DFT results

rVV10 gives TaCr2S6 [C2/m] an electronic density of states near the Fermi level (within about 0.4 eV) of 0.504 states/eV per atom, a spin polarization near the Fermi level of 69.79 %, an arithmetic mean of the Voigt and Reuss shear moduli of 26.93 GPa, a Hill Young's modulus E_H of 67.36 GPa, a maximum phonon frequency at Γ (simulation cell) of 352.9 cm^-1 and a largest on-site spin moment of 2.453 μ_B. AM05 gives AlCuPt2 [P4/mmm, #123] an electronic density of states near the Fermi level (within about 0.4 eV) of 0.212 states/eV per atom. WC gives Nb3Pt2Ta5 [Amm2, #38] an electronic density of states near the Fermi level (within about 0.4 eV) of 1.034 states/eV per atom. Experiment gives unstrained Mn3N2 (I4/mmm) an ordered moment of 3.4 μB (for Mn, 11 K, neutron powder diffraction). AM05 predicts that η-Mn3N2 [I4/mmm] (-1.5% biaxial strain in the (001) plane) has an electronic density of states near the Fermi level (within about 0.4 eV) of 0.552 states/eV per atom and a largest on-site spin moment of 3.038 μ_B. HSE06 gives Cd2IrSr [Cm, #8] an electronic density of states near the Fermi level (within about 0.4 eV) of 0.427 states/eV per atom. r2SCAN+SOC predicts that Bi4GaIn5P2 [C2, #5] has an electronic density of states near the Fermi level (within about 0.4 eV) of 0.095 states/eV per atom. MS2 predicts that Ba4Ge4MnZn3 [I-42m, #121] has an electronic density of states near the Fermi level (within about 0.4 eV) of 0.242 states/eV per atom, a spin polarization near the Fermi level of 6.14 % and a largest on-site spin moment of 3.967 μ_B. vdW-DF3-opt2 predicts that Al2CoTi2 [I4mm, #107] has an electronic density of states near the Fermi level (within about 0.4 eV) of 0.815 states/eV per atom. r2SCAN+rVV10 gives Al4AsN2P [Pmm2, #25] an electronic density of states near the Fermi level (within about 0.4 eV) of 0.097 states/eV per atom. optPBE-vdW gives Al2Ir3Mo [P4/mmm, #123] an electronic density of states near the Fermi level (within about 0.4 eV) of 0.359 states/eV per atom. HSE06 predicts that Ag8Au2InSn [Cm, #8] has an electronic density of states near the Fermi level (within about 0.4 eV) of 0.237 states/eV per atom and an enthalpy of mixing ΔH_mix from the Amm2 end members AuAg4Sn and AuAg4In of 0.200 meV per atom. r2SCAN+D3(BJ) gives SiSe (silicon monoselenide) [P-1, #2] an electronic density of states near the Fermi level (within about 0.4 eV) of 0.050 states/eV per atom. LDA gives Rh4IrPtCu6 [Cm] an electronic density of states near the Fermi level (within about 0.4 eV) of 1.116 states/eV per atom. r2SCAN+D3(BJ)-ATM+SOC gives Ta2NbSi [Ama2] an electronic density of states near the Fermi level (within about 0.4 eV) of 0.900 states/eV per atom. r2SCAN gives WTlOBr4 [C2/m] an electronic density of states near the Fermi level (within about 0.4 eV) of 0.571 states/eV per atom. r2SCAN gives AlB4Hf [P6/mmm, #191] (2 + 2 superlattice) an electronic density of states near the Fermi level (within about 0.4 eV) of 0.156 states/eV per atom.